Simulation summary

formula & space group & system & theory & remark & result & measured \\
\hline
Mg$_{2}$SnSiAs$_{4}$ & I$\bar{4}$2m & - & r2SCAN & - & computed direct band gap 0.446 eV & - \\
KTlPb$_{2}$Br$_{6}$ & R3 & - & sX-LDA & - & computed direct band gap 2.877 eV; median ħω of optical transitions 5.805 eV & - \\
C$_{6}$H$_{6}$F$_{8}$O$_{6}$ & C2/c & P = 3 GPa & DD-r2SCANH & - & computed direct band gap 9.525 eV & - \\
Ge$_{9}$Sn & I$\bar{4}$ & (001) biaxial strain, ε = +1.6% & HSE06 & doubtful & computed direct band gap 0.206 eV & Ge0.9Sn0.1 (alloy, Fd-3m): smallest direct gap = 0.53 eV (film, 59 nm, 82 K, photovoltage spectroscopy) \\
Ga$_{4}$AlBAs$_{6}$ & P3m1 & (11$\bar{2}$0) biaxial strain, ε = -2% & r2SCAN0 & - & computed direct band gap 1.453 eV & - \\
Sn$_{4}$Pb$_{2}$STe$_{5}$ & P3m1 & -3% [11$\bar{2}$0] uniaxial strain & PBE0 & - & computed direct band gap 1.136 eV & - \\
Al$_{2}$PAs & R3m & - & evGW0@r2SCAN & - & computed direct band gap 3.165 eV & - \\
CdPb$_{4}$Se$_{5}$ & I4/mmm & - & LDA (VWN) & - & computed direct band gap 0.537 eV & - \\
LiCa$_{2}$AgCl$_{6}$ & R3 & (0001) biaxial strain, ε = +2% & r2SCAN & - & computed direct band gap 4.261 eV & - \\
C$_{4}$H$_{4}$GaI$_{3}$N$_{2}$ & P$\bar{1}$ & P = 4 GPa & HSE06+D3(BJ) & - & computed direct band gap 3.115 eV & - \\
W$_{3}$S$_{2}$Se$_{2}$Te$_{2}$ & P3m1 & (0001) biaxial strain, ε = -2% & HSE12s & doubtful: the gap is so narrow that the bands may be crossed or inverted & computed direct band gap 0.526 eV & - \\
HgWO4 & C2/c & - & mBJ & - & computed direct band gap 3.888 eV & - \\
La$_{2}$GeBr$_{2}$ & P$\bar{3}$m1 & [1$\bar{1}$00]–[11$\bar{2}$0] shear strain: +2.25% & rev-vdW-DF2 & - & computed direct band gap 0.320 eV & - \\
Pb$_{4}$Sn$_{2}$S$_{3}$Se$_{3}$ & Cm & - & MS-PBEl & - & computed direct band gap 0.340 eV & - \\
HfS$_{2}$ (hafnium(IV) sulfide) & P4$_{2}$/nmc & - & r2SCAN & - & computed direct band gap 1.137 eV & - \\
MoF$_{6}$ (molybdenum(VI) fluoride) & P$\bar{3}$1m & - & B1WC & - & computed direct band gap 5.690 eV & - \\
BaBe$_{2}$CdB$_{2}$O$_{6}$F$_{2}$ & P$\bar{3}$ & - & TASK & - & computed direct band gap 6.670 eV & - \\
Pb6Cd4Se4TeS5 & Pm & -3% uniaxial strain along [100] & HSE06 & - & computed direct band gap 0.823 eV & - \\
Na$_{5}$HF$_{4}$ & C2/m & - & HSE06 & - & computed direct band gap 6.935 eV & - \\
Ag$_{3}$P$_{11}$ & Cm & - & GLLB-SC & - & computed direct band gap 1.854 eV & - \\
RbPbBr$_{3}$ (rubidium tribromoplumbate) & R$\bar{3}$c & - & HSE06 & - & computed direct band gap 2.848 eV & - \\
InB2N3 & P63/m & at 1 GPa & B1WC & - & computed direct band gap 3.002 eV & - \\
Y$_{2}$ScGaN$_{4}$ & I$\bar{4}$m2 & - & HSE06 & - & computed direct band gap 1.686 eV; median ħω of optical transitions 6.011 eV & - \\
HfSn4Se10 & P-3m1 & -4.5% uniaxial strain along [1-100], other dimensions held & HSE06+D3 & - & computed direct band gap 1.500 eV; strain energy 20.17 meV/atom; σ (uniaxial, tension positive) -5.689 GPa & - \\
C$_{22}$H$_{14}$N$_{2}$O$_{2}$S & C2/c & - & SCC-DFTB+LJ (tight binding) & - & computed direct band gap 2.431 eV & - \\
InAl7As7P & Cm & at 6 GPa & PBEsol & - & computed direct band gap 1.223 eV & - \\
TlSe-type InGaSe$_{2}$ & - & (001) biaxial strain, ε = +1.2% & r2SCAN & doubtful: the gap is so narrow that the bands may be crossed or inverted & computed direct band gap 0.132 eV & - \\
CsAu (caesium auride) & Pm$\bar{3}$m & - & GW (G0W0@PBE) & - & computed direct band gap 2.509 eV & - \\
orthorhombic-I ZrO2 & Pbca & - & GW (G0W0@HSE06) & - & computed direct band gap 5.895 eV & ZrO2 (monoclinic, P21/c): smallest direct gap = 5.3 eV (electron energy loss spectroscopy) \\
Pb2TiO4 & I4/mmm & at 9 GPa & LDA+U & - & computed direct band gap 1.688 eV & - \\
Cd$_{4}$ZnSeTe$_{4}$ & I$\bar{4}$m2 & - & r2SCANh & - & computed direct band gap 1.676 eV & - \\
BaAl$_{2}$TiO$_{6}$ & R32 & - & r2SCAN & - & computed direct band gap 1.972 eV & - \\